Simulation summary

We ran DFT-PBE on C1 Hf2 N1 [C2] and found that its density of states N(E) averaged over approximately EF ± 0.4 eV is 0.232 states/eV per atom.

We ran DFT-PBE on LaFeO3 [Pm-3m] (remark: doubtful: it includes the strain energy of another functional's geometry) and found that its formation energy per atom is -2.52 eV per atom. As measured, LaFeO3 (Pnma) has a formation enthalpy of -1374 kJ/mol (298 K).

We ran DFT-PBE on GeSiCSn [R3m] (remark: doubtful: it includes the strain energy of another functional's geometry) and found that its formation energy per atom is 0.48 eV per atom.

When ordered Ta0.6Nb0.4C [R-3m] is calculated with DFT-PBEsol, the average volume per atom is 11.0 Å³/atom.

When rhombohedral Sb [R-3m] (+1.5% uniaxial strain along [0001]) is calculated with DFT-r2SCAN, the average volume per atom is 31.8 Å³/atom. Measurements on unstrained Sb (R-3m) find a volume of 30.21 Å³/atom (299 K, diffraction).

When TiWO5 [Pm] is calculated with DFT-PBEsol, the me* is 0.66 m₀.

When RuCoPtNi [Pmmm] is calculated with PET-OMat-S (machine-learned potential) (remark: not the ground state), the Hill shear modulus is 102.7 GPa and the Young's modulus (Voigt–Reuss–Hill average) is 264.8 GPa.

When Fe2 Pd1 Ru1 [P4/mmm] (at 6 GPa) is calculated with DFT-r2SCAN (remark: doubtful), the density of states N(E) averaged over approximately EF ± 0.4 eV is 0.705 states/eV per atom and the max. atomic spin moment ms is 3.371 μB.